Compound, Space group, Case, observed, Theory, Remark, Result
MgPtAs2, #160, -, -, LDA, -, formation energy -0.05 eV atom⁻¹
Ge3C, #115, -, -, r2SCAN, doubtful: it includes the strain energy of another functional's geometry, formation energy 0.53 eV atom⁻¹
matlockite-type BaFCl, -, -, volume 23.25 Å³/atom (diffraction), r2SCAN, -, volume per atom 23.3 Å3/atom
α-molybdenum trichloride, -, -1.2% equibiaxial strain in (001), -, rVV10, -, net spin moment 0.00 μB/atom